- VMoCr2N4 (No. 156): DFT-r2SCAN (remark: without LO-TO splitting) highest optical phonon frequency at Γ 634 cm-1
- CsPb2F5 (I4/mmm): DFT-PBEsol (remark: without LO-TO splitting) highest optical phonon frequency at Γ 314 cm-1
- Ti2Ta2CN3 (No. 156): MACE-MPA-0 (machine-learned potential) (remark: without LO-TO splitting) highest optical phonon frequency at Γ 528 cm-1
- GaAu2BaGe (No. 119), -0.75% biaxial strain in the (110) plane: DFT-HSE06 (remark: without LO-TO splitting) highest optical phonon frequency at Γ 168 cm-1
- Ge2As2Te5 (No. 164), -0.75% uniaxial strain along [11-20]: DFT (LDA) (remark: without LO-TO splitting) highest optical phonon frequency at Γ 197 cm-1
- Ca2Rh (Fm-3m): DFT-PBEsol (remark: without LO-TO splitting) highest optical phonon frequency at Γ 202 cm-1
- InTa3 (No. 123): HISS+SOC (remark: without LO-TO splitting) highest optical phonon frequency at Γ 192 cm-1
- ordered Sn0.25Si0.75 (No. 164), +1.5% uniaxial strain along [0001]: DFT-r2SCAN (remark: without LO-TO splitting) highest optical phonon frequency at Γ 472 cm-1
- ScPbO2F (No. 11): DFT-HSE06 (remark: without LO-TO splitting) highest optical phonon frequency at Γ 567 cm-1
- V5NbHf2S12 (No. 1), +2.4% biaxial strain in the (001) plane: DFT-r2SCAN (remark: without LO-TO splitting) highest optical phonon frequency at Γ 423 cm-1
- Mo2N (dimolybdenum nitride) (No. 166), at 4 GPa: MACE-MPA-0 (machine-learned potential) (remark: without LO-TO splitting) highest optical phonon frequency at Γ 511 cm-1
- Mg3Cd4S5Se2 (R3m), on the lattice of Mg3Zn4S5Se2: MACE-MPA-0 (machine-learned potential) (remark: without LO-TO splitting) highest optical phonon frequency at Γ 421 cm-1
- Cr2Mn (Cmcm), +1.6% biaxial strain in the (010) plane: CHGNet 0.3.0 (machine-learned potential) (remark: without LO-TO splitting) highest optical phonon frequency at Γ 200 cm-1
- In4N3As (No. 25): DFT-HSE06 (remark: without LO-TO splitting) highest optical phonon frequency at Γ 543 cm-1
- rhombohedral bismuth selenide (No. 166), -1.5% uniaxial strain along [0001]: r2SCAN+D3(BJ) (remark: without LO-TO splitting) highest optical phonon frequency at Γ 183 cm-1 [experiment: unstrained Bi2Se3 (rhombohedral tetradymite, R-3m): highest zone-centre phonon = 178.2 cm⁻¹ (single crystal, 10 K, Raman scattering)]
- LuZnRbBr6 (No. 149): PET-OMAD-S (machine-learned potential) (remark: without LO-TO splitting) highest optical phonon frequency at Γ 171 cm-1
- ZnFr2F5 (No. 123), -1% uniaxial strain along [110]: DFT-HSE06 (remark: without LO-TO splitting) highest optical phonon frequency at Γ 471 cm-1
- AgAu4Ni (No. 123): MACE-MPA-0 (machine-learned potential) (remark: without LO-TO splitting) highest optical phonon frequency at Γ 178 cm-1
- CsNO2 (cesium nitrite) (No. 44): DFT (LDA) (remark: without LO-TO splitting) highest optical phonon frequency at Γ 1346 cm-1
- V3C2N (Immm), +0.5% biaxial strain in the (001) plane: GFN1-xTB (tight binding) (remark: without LO-TO splitting) highest optical phonon frequency at Γ 510 cm-1
- In2CuAgS4 (No. 121): DFT-r2SCAN (remark: without LO-TO splitting) highest optical phonon frequency at Γ 325 cm-1
- Sc5Ir (C2/m): DFT-r2SCAN (remark: without LO-TO splitting) highest optical phonon frequency at Γ 263 cm-1
- full-Heusler FeCo2Si: DFT-PBEsol (remark: without LO-TO splitting) highest optical phonon frequency at Γ 329 cm-1
- Cu3Ta (No. 225): EAM (force field) (remark: without LO-TO splitting) highest optical phonon frequency at Γ 237 cm-1